Computed values

Calculations on AuPt2CaO6 (Cmmm, no. 65) with the Boltzmann equation for a metal (r2SCAN, scaled by Ziman's formula, with PBEsol's spin-orbit correction) yield a phonon-limited resistivity at 77 K from the Ziman formula (r2SCAN, including any spin-orbit correction) of 19.02 micro-ohm cm. Calculations on CsI2Cl5 (P-1, no. 2) with r2SCAN+rVV10 yield a calculated density of 3.55 g/cm3, an E_compound − E_competing phases of 24 meV atom⁻¹ and a cohesive energy of 2.15 eV atom⁻¹. With r2SCAN, we obtain for Ca2MgC3O9 (C2, no. 5) a calculated density of 2.72 g/cm3, an E_compound − E_competing phases of 29 meV atom⁻¹ and a cohesive energy of 5.95 eV atom⁻¹. Calculations on zincblende BeTe with HSE06+D3 (remark: without LO-TO splitting) yield a highest-frequency Γ mode without LO–TO splitting of 504 cm^-1. When BeTe (F-43m) is measured, the highest zone-centre phonon is 461 cm⁻¹ (film, Raman scattering).